SiZrCN (P4/mmm, no. 123)
functional: GGA-PBEsol
density: 5.482 g/cm³
mean distance to the nearest neighbour: 2.161 Å
lattice constant a: 3.055 Å
lattice constant c: 4.715 Å
mean distance from the Si site to its 6 nearest neighbours: 2.226 Å

SrCo2As2 (I4/mmm, no. 139)
functional: GGA-PBE
density: 6.425 g/cm³
mean distance to the nearest neighbour: 2.520 Å
lattice constant a: 3.977 Å
lattice constant c: 11.61 Å
mean distance from the Co site to its 4 nearest neighbours: 2.330 Å
experimental value: a = 3.947, c = 11.773 Å (ThCr2Si2-type body-centred tetragonal, diffraction)